When Li4CuGa2 (space group R-3m, no. 166) is calculated with r2SCAN, Reuss's bound at 300 K, the r2SCAN-calculated K_Reuss at room temperature is 40.7 GPa.
We ran r²SCAN on AgAu4I4Cl (space group I212121, no. 24) and found that its mean atomic volume is 37.8 A^3/atom.
We ran r²SCAN on Sc10TaNb9O40 (space group C2, no. 5) and found that its bulk elastic modulus is 203 GPa.
We ran r²SCAN on Dy2RhAg (space group Fm-3m) and found that its r2SCAN resistivity of a square wire of width 8 nm at room temperature is 25.0 μΩ cm.
When Ag2PdO3 (space group Cm) (temperature: 900, bands: hse06, carriers: electrons, doping: 19) is calculated with AMSET without the carriers' screening of phonons (r2SCAN's bands fitted to HSE06's, with spin-orbit coupling), the AMSET thermopower at n = 10¹⁹ cm⁻³ and T = 900 K is -469 μV/K.
We ran a learned potential, in random cells that it relaxed and DFT didn't on Mg6Cd2SeS7 (space group P3m1, no. 156) (pair: Cd Mg) and found that its ordering energy ΔE_ord from a machine-learned interatomic potential, in cells optimised with that potential and not with DFT is 12 meV per atom.
We ran PBE0 on ThHf2O6 (space group C2/m, no. 12) and found that its calculated VBM–CBM gap is 7.40 eV.
We ran r2SCAN+U on LaSmGd2Cu2TiO10 (space group P21, no. 4) (remark: 4f levels left out) and found that its calculated VBM–CBM gap is 1.58 eV.
When Ba4PdAs2 (space group Cc, no. 9) is calculated with AMSET without the carriers' screening of phonons (r2SCAN's bands fitted to HSE06's, with spin-orbit coupling), the relative contribution of polar optical phonons to electron scattering in the pure crystal at 600 K is 97 %, the ratio of the maximum n-type power factor along the best axis to the worst-axis power factor at the same carrier concentration (AMSET, 600 K) is 2.6, the AMSET power factor at 600 K and optimal electron doping along the most favourable axis is 8.1 μW/(cm K²), the electrical conductivity at an electron concentration of 10¹⁹ cm⁻³ and 600 K (AMSET) is 7 S/cm and the electron mobility at n = 10¹⁹ cm⁻³ and 600 K (AMSET) is 4 cm² V⁻¹ s⁻¹.
We ran r²SCAN on PdAu3Sb4 (space group P-3m1, no. 164) and found that its density is 10.70 g/cm^3, its decomposition energy (negative if stable) is 51 meV per atom, its E_coh is 3.17 eV/atom and its N(E_F) is 0.32 per eV per atom.
When HfPo2Te3 (space group Cmcm) is calculated with rev-vdW-DF2 (remark: with spin-orbit coupling), the decomposition energy (negative if stable) is 63 meV per atom.
When CuTaO3 (space group C2/m, no. 12) (temperature: 300) is calculated with r2SCAN+U, the lattice thermal conductivity along the most conductive direction at room temperature (BTE, r2SCAN+U) is 4.66 W/m-K, the directionally averaged isotopically pure lattice thermal conductivity κ_lat at room temperature from the Boltzmann transport equation with r²SCAN+U is 2.97 W/m-K, the r2SCAN+U BTE 4ph share of heat-carrying phonon scattering at room temperature is 18.8 %, the Λ_50 (r2SCAN+U phonon BTE, 300 K) is 37.7 nm, the BTE-calculated LTC along the a axis at room temperature using r2SCAN+U is 3.16 W/m-K and the b-axis κ_L at room temperature from the phonon BTE with r2SCAN+U is 2.40 W/m-K.
When Rh3Ir5Sb8Se6S2 (space group P1, no. 1) is calculated with r²SCAN, the mean atomic volume is 19.8 A^3/atom.
We ran r²SCAN on Lu5Zr2TiN8 (space group P-3m1, no. 164) and found that its shear modulus μ is 151 GPa and its elastic modulus (E) is 366 GPa.
When PaOs2 (space group P63/mmc, no. 194) is calculated with r²SCAN, the mean atomic volume is 17.9 A^3/atom.
When Ga2Sn2Ge (space group I-4, no. 82) is calculated with r2SCAN+rVV10, the Drude plasma frequency for E ∥ a is 3.91 eV, the b-axis plasma energy ħω_p is 3.91 eV, the intraband plasma frequency for c-axis polarisation is 3.11 eV and the maximum plasma frequency over all directions is 3.91 eV.
When CuB3SeS3(010) surface (space group C2/m, no. 12) is calculated with r²SCAN, the surface energy γ is 0.68 J/m².
We ran HSE06 on BaInTeI (space group R3m, no. 160) and found that its calculated direct band gap is 2.35 eV and its calculated band gap with SOC is 2.24 eV.
We ran r2SCAN+rVV10 on La2Te3 (space group Pnma, no. 62) and found that its formation energy is -1.89 eV/atom. Experimentally, La2Te3 (I-43d) has a formation enthalpy of -784.9 kJ/mol.
We ran r2SCAN+rVV10 on Sb2TeSe2 (space group Pnma, no. 62) and found that its density is 5.71 g/cm^3, its decomposition energy (negative if stable) is 25 meV per atom and its E_coh is 2.90 eV/atom.
When β-NiGa is calculated with GGA-PBEsol, the mean atomic volume is 11.9 A^3/atom. As measured, NiGa (Pm-3m) has a volume of 12.02 Å³/atom (diffraction).
When Sc2B2N (space group R-3m) is calculated with r²SCAN, the mean atomic volume is 10.6 A^3/atom.
We ran PBEsol, Reuss's bound at 300 K on Nd4Zn12PbSnGe4 (space group Pmm2, no. 25) and found that its B_R (300 K, PBEsol) is 75.0 GPa.
We ran r²SCAN on ZrTiFe4 (space group F-43m, no. 216) and found that its net spin moment is 1.15 μ_B/atom.
We ran phonons at Γ and the response to a field (r2SCAN) on Zn2AuAlTe4 (space group I-42m, no. 121) (temperature: 600, bands: hse06, carriers: holes, doping: 19) and found that its static dielectric constant ε_s (AMSET input) is 11.7 and its effective PO phonon energy ħω_PO is 21 meV.
We ran r2SCAN+rVV10 on GeOsS (space group Pmn21, no. 31) and found that its shear modulus μ is 128 GPa and its elastic modulus (E) is 309 GPa.
We ran r²SCAN on Be3SiAs2Se2 (space group P-4m2, no. 115) and found that its density is 4.17 g/cm^3, its decomposition energy (negative if stable) is 10 meV per atom and its E_coh is 3.96 eV/atom.
We ran r2SCAN+rVV10 on GaSn2Ge2 (space group I41/amd, no. 141) and found that its shear modulus μ is 21 GPa and its elastic modulus (E) is 56 GPa.
We ran AMSET without the carriers' screening of phonons (r2SCAN's bands fitted to HSE06's, with spin-orbit coupling) on rock-salt PbTe and found that its relative contribution of polar optical phonons to electron scattering in the pure crystal at room temperature is 97 %, its ratio of the maximum n-type power factor along the best axis to the worst-axis power factor at the same carrier concentration (AMSET, 300 K) is 1.0, its AMSET power factor at room temperature and optimal electron doping along the most favourable axis is 13.0 μW/(cm K²), its electrical conductivity at an electron concentration of 10¹⁹ cm⁻³ and 300 K (AMSET) is 1382 S/cm and its electron mobility at n = 10¹⁹ cm⁻³ and 300 K (AMSET) is 863 cm² V⁻¹ s⁻¹.
When ZnSnN2 (space group P3m1, no. 156) is calculated with HSE06, the calculated VBM–CBM gap is 1.77 eV.
We ran r²SCAN on ZrAg2 (space group P6/mmm, no. 191) and found that its mean atomic volume is 18.6 A^3/atom.
When Fe3N (space group C2221, no. 20) is calculated with r²SCAN, the net spin moment is 0.00 μ_B/atom. In experiments on Fe3N (ε, P6322), the saturation moment per atom is 1.5 μB.